1. Mg2Zn2Se3Te (space group P3m1): PET-MAD-S 1.6 (machine-learned potential) (remark: without LO-TO splitting) highest-frequency Γ mode without LO–TO splitting 330 1/cm
2. ZnSiCS (space group P3m1): r2SCAN meta-GGA electron effective mass m* 0.36 m_0
3. YbGeP2 (space group P3m1), at 4 GPa: DFT (PBEsol) mass density 6.639 g cm⁻³, mean nearest-neighbor separation 2.509 Å, minimum first-shell distance around P 2.384 Å, distance from phosphorus to the furthest atom in its first coordination sphere 2.625 Å, relative change in volume ΔV/V0 -18.77 %
4. GST-124 (space group I-4m2): rev-vdW-DF2 V/N 31.8 Å3/atom
5. W3Mo3Co7 (space group R3m), on the lattice of Nb3Mo3Co7: r2SCAN meta-GGA net spin moment 0.87 μB per atom
6. Sr2HfRuO6 (space group I4/m), +2.4% uniaxial strain along [100], other dimensions held: DFT (PBEsol) mean nearest-neighbor separation 2.123 Å, minimum first-shell distance around Hf 2.044 Å, distance from hafnium to the furthest atom in its first coordination sphere 2.064 Å
7. B2 cobalt monoaluminide: DFT (PBE) compression modulus 179 GPa; vs experimental value: bulk modulus 162 GPa
8. ordered Si0.5Ge0.5O2 (space group Pnc2): DFT (PBE) enthalpy of formation -2.05 eV atom⁻¹
9. Hf2Ti6CN3 (space group C2/m): PET-MAD-S 1.6 (machine-learned potential) V/N 13.2 Å3/atom
10. SrLaGaO4 (space group I4mm), -1% uniaxial strain along [110]: DFT (PBEsol) length of lattice vector a 3.825 Å, c 12.54 Å, mass density 6.522 g cm⁻³, mean nearest-neighbor separation 2.105 Å, minimum first-shell distance around Sr 2.408 Å, distance from strontium to the furthest atom in its first coordination sphere 2.741 Å; vs experimental value: unstrained SrLaGaO4 (K2NiF4 type, I4/mmm): density 6.388 g/cm³
11. Ge2InGaTe5 (space group P3m1), at 3 GPa: rVV10 V/N 27.7 Å3/atom
12. diamond cubic Si (space group Fd-3m): Tersoff (force field) compression modulus 98 GPa; vs experimental value: bulk modulus 98 GPa (isothermal)
13. NaCl-type sodium bromide: HSE06@PBE calculated smallest direct gap 5.321 eV; vs experimental value: band gap 7.1 eV
14. MoCrS4 (space group P-6m2), +2.4% biaxial strain in the (0001) plane, other dimensions held: r2SCAN+rVV10 frequency of the lowest Γ-point optical mode (negative values denote imaginary frequencies) 29.60 1/cm
15. Zn5S3Se2 (space group I-4m2): DFT (PBEsol) electron effective mass m* 0.13 m_0
16. hexagonal Mg2Ni: r2SCAN+rVV10 calculated bandgap 0.00 eV
17. HfSnO4 (space group R-3m), at 10 GPa: DFT (PBEsol) calculated bandgap 2.69 eV
18. PbBeS2 (space group R-3m): SevenNet-l3i5 (machine-learned potential) elastic stiffness constant C11 42.83 GPa, elastic stiffness constant C12 95.06 GPa, elastic stiffness constant C13 45.09 GPa, elastic stiffness constant C33 153.5 GPa, elastic stiffness constant C44 30.44 GPa
19. alpha-zirconium nitride iodide (space group Pmmn): PBE+D3(BJ) V/N 23.9 Å3/atom
20. magnesium silicon nitride (space group P3m1): PBE+D3(BJ) compression modulus 155 GPa; vs experimental value: MgSiN2 (Pna21): bulk modulus 184 GPa (powder)
21. Ga4TeSe2S (space group R3m), -0.75% uniaxial strain along [11-20]: PBE+D3(BJ) V/N 24.8 Å3/atom
22. CuNi (space group P-6m2), at 2.5 GPa: DFT (PBE) V/N 11.2 Å3/atom
23. ordered Sn0.5Si0.5C (space group P-4m2): HSE06@PBE calculated bandgap 1.93 eV
24. Pt4CuAl10 (space group I4/mmm), -1.2% uniaxial strain along [110]: DFT (PBE) V/N 17.2 Å3/atom
25. ScGaAl2N4 (space group Cm), at 5 GPa: DFT (PBEsol) calculated smallest direct gap 3.296 eV
26. In3GaTe2Se2 (space group C2), +2.25% biaxial strain in the (010) plane, other dimensions held: DFT (PBEsol) energy relative to the unstrained structure 5.725 meV atom⁻¹, average of the two in-plane principal stresses (tension taken as positive) 1.428 GPa
27. CoFe (space group Pm-3m), +2% uniaxial strain along [111]: MACE-MPA-0 (machine-learned potential) V/N 11.8 Å3/atom; vs experimental value: unstrained CoFe (Pm-3m): volume 11.66 Å³/atom (diffraction)
28. hexagonal close-packed columbium: DFT (PBE) mass density 8.294 g cm⁻³, mean nearest-neighbor separation 2.866 Å, length of lattice vector a 2.866 Å, c 5.231 Å, average distance from the Nb site to its 12 nearest neighbors 2.980 Å; vs experimental value: Nb (bcc, Im-3m): density 8.58 g/cm³
29. AlB3P4 (space group P-43m), +3% uniaxial strain along [111]: DFT (PBE) electron effective mass m* 0.38 m_0
30. 1T-PtSe2 (space group P-3m1), +1.2% biaxial strain in the (0001) plane: r2SCAN+rVV10 (remark: doubtful: it relaxed to a cell whose proportions differ from the given one's by over 8%) calculated bandgap 0.00 eV; vs experimental value: PtSe2 (1T, P-3m1): band gap 0.62 eV (film, bilayer, scanning tunneling spectroscopy)
31. CdCrSe2 (space group R3m), +2% uniaxial strain along [11-20]: DFT (PBE) DOS near EF (about ±0.2 eV) 0.525 states/eV per atom, average vF 3.024 10⁵ m/s, DOS spin polarization near EF 100 %, largest local spin magnetic moment μ_spin 3.965 Bohr magnetons
32. copper(I) gallium oxide (space group P3m1), at 4 GPa: DFT (PBE) DOS near EF (about ±0.2 eV) 0.414 states/eV per atom, average vF 1.242 10⁵ m/s, DOS spin polarization near EF -23.09 %, largest local spin magnetic moment μ_spin 0.104 Bohr magnetons